β-lead dioxide, +2.4% biaxial strain in the (100) plane, other dimensions held by DFT (PBEsol) → softest optical mode frequency at q = 0 (negative if unstable) 72.14 cm^-1
FeNi2Te4 in C2/m, at 10 GPa by PET-OMat-S (machine-learned potential) → softest optical mode frequency at q = 0 (negative if unstable) 58.83 cm^-1
BaSr3Ni4Si4 in I4mm, at 1 GPa by PET-MAD-S 1.6 (machine-learned potential) → softest optical mode frequency at q = 0 (negative if unstable) 80.55 cm^-1
Li₂Se₃Ti in Imm2, #44 by r2SCAN meta-GGA → softest optical mode frequency at q = 0 (negative if unstable) 60.43 cm^-1, orientationally averaged electronic relative permittivity εr,∞ 5.087, long-wavelength index of refraction (isotropic average) 2.256
CuNbSn in P6₃/mmc, #194 by r2SCAN meta-GGA → softest optical mode frequency at q = 0 (negative if unstable) 72.16 cm^-1
GaMgRhZn in F4̄3m, #216 by PET-OMAD-S (machine-learned potential) → softest optical mode frequency at q = 0 (negative if unstable) 102.7 cm^-1
F₆PbPt in R3̄, #148 by DFT (PBEsol) → softest optical mode frequency at q = 0 (negative if unstable) 85.17 cm^-1, orientationally averaged electronic relative permittivity εr,∞ 3.249, long-wavelength index of refraction (isotropic average) 1.802
O₇Sc₃Ta in C222₁, #20 by SevenNet-l3i5 (machine-learned potential) → softest optical mode frequency at q = 0 (negative if unstable) -80.78 cm^-1
B7AlN4P4 in P3m1 by DFT (PBEsol) → softest optical mode frequency at q = 0 (negative if unstable) 89.41 cm^-1
MoV2N in C2/m by DFT (PBEsol) → softest optical mode frequency at q = 0 (negative if unstable) 181.6 cm^-1, λep 0.643, electronic MFP λe (T = 300 K) 3.307 nm
Pt₃TaZn₂ in P4/mmm, #123 by r2SCAN meta-GGA → softest optical mode frequency at q = 0 (negative if unstable) 58.90 cm^-1
β-gallium(II) sulfide in P6₃/mmc, #194, +1% uniaxial strain along [11-20] by optB88-vdW → softest optical mode frequency at q = 0 (negative if unstable) 33.35 cm^-1
titanium dioxide-II in Pbcn, #60, -0.5% biaxial strain in the (001) plane by DFT (PBEsol) → softest optical mode frequency at q = 0 (negative if unstable) 147.4 cm^-1, orientationally averaged electronic relative permittivity εr,∞ 7.459, long-wavelength index of refraction (isotropic average) 2.731; vs experiment: unstrained TiO2 (P42/mnm): electronic permittivity = 6.34 (average over crystal directions); unstrained TiO2 (anatase, I41/amd): refractive index = 2.52 (mean index)
AlBiInP in Pmm2, #25 by DFT-LDA → softest optical mode frequency at q = 0 (negative if unstable) 45.30 cm^-1
AuNi3 in Pm-3m by DFT (PBEsol) → softest optical mode frequency at q = 0 (negative if unstable) 141.7 cm^-1
F₂GaO₆ScSe₂ in Pm, #6 by SevenNet-0 (machine-learned potential) → softest optical mode frequency at q = 0 (negative if unstable) 31.97 cm^-1
GePb in Cm, #8, on the lattice of SnGe by PET-MAD-S 1.6 (machine-learned potential) → softest optical mode frequency at q = 0 (negative if unstable) 19.33 cm^-1
LuZrPd2Sb2 in P-3m1, on the lattice of LaZrPd2Sb2 by MACE-MPA-0 (machine-learned potential) → softest optical mode frequency at q = 0 (negative if unstable) 31.73 cm^-1
TiNbFe in Imma by r2SCAN meta-GGA → softest optical mode frequency at q = 0 (negative if unstable) 22.60 cm^-1
TaCu2 in P6/mmm by DFT (PBEsol) → softest optical mode frequency at q = 0 (negative if unstable) 101.5 cm^-1, phonon-limited basal-plane resistivity at 300 K 38.61 uOhm cm, phonon resistivity ρph parallel to c at T = 300 K 4.688 uOhm cm, λep 0.245, electronic MFP λe (T = 300 K) 11.59 nm
ordered Pt₃Si₀.₅Ge₁.₅ in C2/m, #12, +0.8% uniaxial strain along [100] by DFT (PBEsol) → softest optical mode frequency at q = 0 (negative if unstable) 52.52 cm^-1
CdLiPTe₄ in I4̄, #82 by optB88-vdW → softest optical mode frequency at q = 0 (negative if unstable) 25.56 cm^-1
Al₂AsO₈P in Cmmm, #65, +2.4% shear strain between [001] and [100] by r2SCAN meta-GGA → softest optical mode frequency at q = 0 (negative if unstable) 191.3 cm^-1
Cu₅Pd₃ in Cmmm, #65, +0.8% uniaxial strain along [001] by MEAM (force field) → softest optical mode frequency at q = 0 (negative if unstable) 86.20 cm^-1
RbScO2 in P4/nmm by DFT (PBEsol) → softest optical mode frequency at q = 0 (negative if unstable) 74.03 cm^-1, orientationally averaged electronic relative permittivity εr,∞ 3.362, orientation-averaged phonon thermal conductivity at 300 K 5.068 W m⁻¹ K⁻¹, lattice contribution to the thermal conductivity normal to the c axis at 300 K 6.069 W m⁻¹ K⁻¹, phonon thermal conductivity along the c-axis at 300 K 3.065 W m⁻¹ K⁻¹, lattice thermal conductivity (κxx + κyy + κzz)/3 at 300 K with one isotope per element 5.089 W m⁻¹ K⁻¹
ordered CdSnP₁.₅Sb₀.₅ in C2, #5 by DFT (PBEsol) → softest optical mode frequency at q = 0 (negative if unstable) 46.79 cm^-1
O₅PbTi₂ in Pmmn, #59, at 6 GPa by r2SCAN meta-GGA → softest optical mode frequency at q = 0 (negative if unstable) 31.00 cm^-1, orientationally averaged electronic relative permittivity εr,∞ 5.935, long-wavelength index of refraction (isotropic average) 2.436
SrCaBr2 in R-3m, +1.5% uniaxial strain along [1-100] by HSE06 hybrid DFT → softest optical mode frequency at q = 0 (negative if unstable) 26.37 cm^-1
CaWO4 in I41/a, +1.5% uniaxial strain along [001] by SevenNet-l3i5 (machine-learned potential) → softest optical mode frequency at q = 0 (negative if unstable) 67.00 cm^-1
NbSi₄V₄ in I4/m, #87 by PET-OMat-S (machine-learned potential) → softest optical mode frequency at q = 0 (negative if unstable) -132.5 cm^-1
ordered AlP₀.₈As₀.₂ in Imm2, #44 by GFN1-xTB (tight binding) → softest optical mode frequency at q = 0 (negative if unstable) 74.97 cm^-1
ordered Zn₀.₂₅Hg₀.₇₅S in R3m, #160 by BEEF-vdW → softest optical mode frequency at q = 0 (negative if unstable) 18.06 cm^-1